Simulation summary

DFT-PBE run on TiN, keeping the HfN lattice finished: density of states within about 0.2 eV of the Fermi energy = 0.581 states/eV per atom, Fermi-surface average of vF = 5.499 10⁵ m/s
WC run on PbBeS2 (P4/mmm, no. 123) finished: density of states within about 0.2 eV of the Fermi energy = 0.181 states/eV per atom, Fermi-surface average of vF = 7.091 10⁵ m/s
DFT-PBE run on FeIr3 (Pm-3m) (remark: not the ground state) finished: cell parameter a = 3.825 Å, calculated density = 18.77 g/cm³, average distance from each atom to its closest neighbor = 2.705 Å; vs experimental value: a = 3.792 Å (chengdeite), density = 19.3 g/cm³ (chengdeite, X-ray density)
DFT-PBEsol run on TaAlSr2O6 (P4/mmm, no. 123) finished: E_form = -3.13 eV/atom
DFT-PBEsol run on ReCs2Cl6 (Fm-3m, no. 225) finished: polycrystalline shear modulus in the Voigt-Reuss-Hill approximation = 6.53 GPa, E_VRH = 16.52 GPa, C11 = 18.77 GPa, C12 = 8.17 GPa, C44 = 7.51 GPa, maximum site-projected spin moment = 2.286 Bohr magnetons
DFT-PBE run on NiPtSi2 (Pmc2_1, no. 26), uniaxially strained by -2% along [010] finished: computed band gap Eg = 0.00 eV
rev-vdW-DF2 run on ordered WSe1.5S0.5 (Cm, no. 8), +1.6% isotropic strain within the (001) plane finished: total energy per atom referenced to zero strain = 6.801 meV/atom, mean in-plane stress (negative in compression) = 3.550 GPa
SevenNet-0 (machine-learned potential) run on Y4AlN5 (I4/mmm) finished: bulk modulus B = 161 GPa
DFT-PBE run on Ta2O5 (I4/mmm, no. 139) finished: lowest optical-branch frequency at the BZ center (negative for an imaginary mode) = -174.5 1/cm, orientationally averaged electronic relative permittivity εr,∞ = 4.164, long-wavelength index of refraction (isotropic average) = 2.041; vs experimental value: Ta2O5 (phase not stated): electronic permittivity = 4.84 (refractive index squared), refractive index = 2.24 (single crystal, at 514.5 nm)
DFT-PBEsol run on Pr2CuS4 (I4/mmm), at 3 GPa finished: net spin moment = 0.54 μ_B/atom
GFN1-xTB (tight binding) run on SnSi5Ge6 (Pm, no. 6), uniaxially strained by -0.8% along [100] finished: hole conductivity effective mass (directional harmonic mean) = 0.164 mₑ, total energy per atom referenced to zero strain = 0.450 meV/atom, uniaxial tensile stress (negative in compression) = -0.751 GPa
revPBE run on CoPt2NiAl4 (Pm), on the lattice of CoPt2NiSi4 finished: density of states within about 0.2 eV of the Fermi energy = 0.493 states/eV per atom
MACE-MPA-0 (machine-learned potential) run on Sn8CuAu (C222, no. 21), +2% uniaxial deformation along [100], cell otherwise fixed finished: total energy per atom referenced to zero strain = 2.085 meV/atom, uniaxial tensile stress (negative in compression) = 1.284 GPa
AM05 run on ordered Sc0.75Al0.25N (Pmmm, no. 47) (remark: without LO-TO splitting) finished: highest-frequency Γ mode without LO–TO splitting = 680 1/cm
DFT-PBEsol run on Au8Ca3 (Im-3m, no. 229), under an applied pressure of 4.5 GPa finished: mean atomic volume = 20.7 A^3/atom
DFT (LDA) run on Hg3Sb (Pm-3m, no. 221) finished: mean atomic volume = 22.8 A^3/atom
PBE+D3(BJ) run on AgF2 (P4_2/mnm, no. 136) finished: E_form = -1.07 eV/atom; vs experimental value: AgF2 (Pbca): formation enthalpy = -354 kJ/mol, or -1.22 eV/atom (298.15 K)
PET-OMat-S (machine-learned potential) run on AuK2SbCl6 (Fm-3m, no. 225) finished: E_form = -1.27 eV/atom
DFT-PBEsol run on NbP (I4_1md, no. 109) (remark: without LO-TO splitting) finished: highest-frequency Γ mode without LO–TO splitting = 391 1/cm; vs experimental value: highest zone-centre phonon = 389.2 cm⁻¹ (non-centrosymmetric body-centred tetragonal (NbAs type), single crystal, 300 K, polarized micro-Raman)
optB88-vdW run on CdI2-type PtSe2, +2.4% isotropic strain within the (0001) plane (remark: doubtful: it relaxed to a cell whose proportions differ from the given one's by over 8%) finished: lowest optical-branch frequency at the BZ center (negative for an imaginary mode) = 153.3 1/cm
DFT-PBE run on Hf4PbSrBa2O12 (I4/mmm, no. 139) finished: mean atomic volume = 14.5 A^3/atom
PBE+D3 run on zinc-blende ZnS (F-43m, no. 216), +1.5% isotropic strain within the (001) plane finished: mean atomic volume = 19.8 A^3/atom; vs experimental value: unstrained ZnS (F-43m): volume = 20.51 Å³/atom (diffraction)
r2SCAN+SOC run on Zr2S3Se, sheet finished: electron affinity χ = 5.25 eV
DFT-PBEsol run on Ga2Ru2Th (I4/mmm, no. 139) (remark: without LO-TO splitting) finished: highest-frequency Γ mode without LO–TO splitting = 284 1/cm